At the DFT (PBEsol) level, Sr2NiAuN (space group P4/mmm, tetragonal) shows a bulk modulus of 74 GPa.

At the DFT (PBEsol) level, Zn4SnSe5 (space group I4/mmm, tetragonal) (on the lattice of Cd4SnSe5) (remark: without LO-TO splitting) shows a highest zone-center phonon frequency of 166 cm-1.

At the optB86b-vdW level, Mn2CuSi (space group P4/mmm, tetragonal) (remark: doubtful: it includes the strain energy of another functional's geometry) shows a formation energy of -0.10 eV/atom.

According to r2SCAN+D3(BJ), LuScTe2BrCl (space group Pmm2, orthorhombic) (-3% biaxial strain in the (001) plane) (remark: without LO-TO splitting) has a highest zone-center phonon frequency of 289 cm-1.

According to DFT (PBEsol), Li2CuNi5 (space group I4/mmm) has a formation energy of 0.06 eV/atom.

According to r2SCAN meta-GGA, Sn3PbSi2 (space group Imm2) (+1.2% biaxial strain in the (100) plane) has a lowest optical phonon at the zone centre (negative if imaginary) of 35.38 cm⁻¹.

At the r2SCAN+SOC level, W2Mo2Te5Se3 (space group Pm, monoclinic) (remark: doubtful: it includes the strain energy of another functional's geometry) shows an energy of mixing from WMoSe4 and WMoTe4 in the P-6m2 structure of 19.94 meV/atom.

According to AM05, rhombohedral potassium niobate (space group R3m, rhombohedral) (+2.4% biaxial strain in the (11-20) plane) has a volume of 13.3 Å³/atom. As measured, unstrained KNbO3 (P4mm) has a volume of 12.98 Å³/atom (diffraction).

According to rVV10, TiMo3S5Se3 (space group P3m1, trigonal) has a bulk modulus of 48 GPa.

At the r2SCAN meta-GGA level, Mn2PtNi9 (space group P-3m1, trigonal) shows a formation energy of -0.15 eV/atom.

At the PET-OMat-S (machine-learned potential) level, Ti6Mn3TlCd2 (space group Cmmm, orthorhombic) shows a formation energy of -0.17 eV/atom.

At the r2SCAN meta-GGA level, SrBiAsO6 (space group P312, trigonal) (-1.2% biaxial strain in the (0001) plane) shows a volume of 14.1 Å³/atom.

According to mBEEF, VCrIr3Ni3 (space group P-6m2, hexagonal) has a density of states within about 0.2 eV of the Fermi level of 0.841 states/eV per atom, a spin polarisation near the Fermi level of 36.62 % and a largest spin moment on one atom of 2.539 μB.

At the r2SCAN+D3(BJ) level, C5As4 (space group R3c) shows a density of 2.929 g/cm³, a mean distance to the nearest neighbour of 1.561 Å, a lattice constant a of 10.10 Å, a lattice constant c of 13.84 Å and a mean distance from the As site to its first shell of neighbours of 1.660 Å.

According to PET-OMat-S (machine-learned potential), LuInSe2 (space group R3m) has a lowest optical phonon at the zone centre (negative if imaginary) of 39.96 cm⁻¹.

At the r2SCAN meta-GGA level, copper germanide (space group I4/mmm, tetragonal) shows a lattice constant a of 3.683 Å, a lattice constant c of 7.295 Å, a density of 8.838 g/cm³ and a mean distance to the nearest neighbour of 2.592 Å.

According to SG4, TaRuN2 (space group P321, trigonal) has a formation energy of -0.33 eV/atom.

At the r2SCAN+SOC level, RbLaIn2I6 (space group R3, rhombohedral) shows a volume of 50.2 Å³/atom.

At the r2SCAN meta-GGA level, In2GaAsBi2 (space group I-4m2, tetragonal) (on the lattice of In2GaAsSb2) shows a mean distance to the nearest neighbour of 2.663 Å and a mean distance from the Bi site to its 4 nearest neighbours of 2.757 Å.

According to MVS, CuHg2GaS4 (space group I-4, tetragonal) has a mean electron effective mass of 0.13 m_e.

At the r2SCAN meta-GGA level, TaRu2In (space group Fm-3m) shows a density of 13.04 g/cm³, a mean distance to the nearest neighbour of 2.741 Å, a lattice constant a of 6.329 Å and a mean distance from the In site to its 8 nearest neighbours of 2.741 Å.

At the r2SCAN meta-GGA level, AlSnO3 (space group P-31m, trigonal) shows a formation energy of -2.37 eV/atom.

At the r2SCAN meta-GGA level, cadmium metaniobate (space group C2/m, monoclinic) shows a volume of 13.4 Å³/atom.

At the r2SCAN+rVV10 level, calcium selenate (space group Pmn21, orthorhombic) (remark: doubtful: it includes the strain energy of another functional's geometry) shows a formation energy of -1.85 eV/atom. Measurements on CaSeO4 (phase not stated) find a formation enthalpy of -1120 kJ/mol.